First-principles data

Compound  Symmetry  System  Method  Remark  Result  experiment
Zr2TaNbC2N2  Pm, monoclinic  1 + 1 superlattice  GGA-PBEsol  -  formation energy from the elements -1.2 eV atom⁻¹  -
face-centered cubic palladium  -  -  GGA-PBE  -  unit cell dimension a 3.941 Å; volumetric mass density 11.55 g/cc; average nearest-neighbour interatomic distance 2.787 Å; mean separation ⟨d⟩ between palladium and its 12 closest neighbors 2.787 Å  a = 3.89 Å (native mineral), density 12.02 g/cm³ (cubic, 293 K)
cubic LaAlO3  Pm-3m  -  MACE-MPA-0 (machine-learned potential)  -  V/N 11 Å³ per atom  volume 11.11 Å³/atom (diffraction)
BiRuO3  R3c, rhombohedral  -  MACE-MPA-0 (machine-learned potential)  -  V/N 13 Å³ per atom  -
LaYGe4  P6/mmm, hexagonal  1 + 1 superlattice  optB88-vdW  doubtful: it includes the strain energy of another functional's geometry  formation energy from the elements -0.6 eV atom⁻¹  -
KLaHfTiO6  Pm, monoclinic  1 + 1 superlattice  GGA-PBEsol  -  calculated band gap 2.3 eV  -
BaSrPt2P2  P-3m1, trigonal  -  GGA-PBE  -  V/N 24 Å³ per atom  -
PbBi2Te4  -  sheet, two layers, turned 180°, Te over a deeper Te  rev-vdW-DF2  -  unit cell dimension a 4.442 Å; average nearest-neighbour interatomic distance 3.145 Å; distance between the outermost atomic planes 25.74 Å; distance between the centres of the two layers 14.33 Å  -
HfGeSi4C6  P3m1  2 + 2 superlattice  GGA-PBEsol  -  V/N 11 Å³ per atom  -
WSe2  -  sheet, two layers, turned 180°, Se over a hollow  LDA  -  ionization energy 5.3 eV  -
RbYF4  R-3m, rhombohedral  -  revTPSS  doubtful: it includes the strain energy of another functional's geometry  formation energy from the elements -3.7 eV atom⁻¹  -
Cs2PdC2  P-3m1, trigonal  -  r²SCAN  -  unit cell dimension a 5.691 Å; c-axis length 5.275 Å; volumetric mass density 4.447 g/cc; average nearest-neighbour interatomic distance 2.239 Å; mean separation ⟨d⟩ between palladium and its 2 closest neighbors 2.005 Å  a = 5.624, c = 5.298 Å (diffraction)
HfTiGe2  Amm2, orthorhombic  -  rev-vdW-DF2  -  V/N 18 Å³ per atom  -
K4Cl2IBr  P2/c  2 + 2 superlattice  GGA-PBE  -  calculated band gap 4.0 eV  -
vanadium disulfide  -  2D slab, two layers, turned 180°, S over a hollow  HSE  -  largest local magnetic moment (spin contribution) 1.132 μB  -
tantalum disulfide  -  2D slab, two layers, parallel, S over a hollow  optB88-vdW  -  electron work function 6.1 eV  -
SiGeO4  F-43m, cubic  1 + 1 superlattice  GLLB-SC  -  effective mass of electrons 0.54 m_0  -
In2TeSe  -  2D slab, two layers, parallel, Se over a hollow  HSE  doubtful  electron affinity (EA) 4.0 eV  -
hafnium diselenide  -  2D slab, two layers, turned 180°, Se over Hf  PBE+D3(BJ)  -  unit cell dimension a 3.634 Å; average nearest-neighbour interatomic distance 2.691 Å; distance between the outermost atomic planes 9.808 Å; distance between the centres of the two layers 6.436 Å  -
NbCr2RuN2  P4mm, tetragonal  -  GGA-PBEsol  -  magnetic moment 0.1 μB per atom  -
Cs2PtC2  P-3m1, trigonal  -  GGA-PBE  -  calculated band gap 1.2 eV  -
CuI  -  sheet  PBE+D3(BJ)  -  ionization energy 4.7 eV  -
Al3Ga3P2As2Sb2  Pm, monoclinic  1 + 1 superlattice  PET-OMAD-S (machine-learned potential)  -  K0 61 GPa  -
PbGePAs  Cm  -  revPBE+D3(BJ)  doubtful  formation energy from the elements 0.1 eV atom⁻¹  -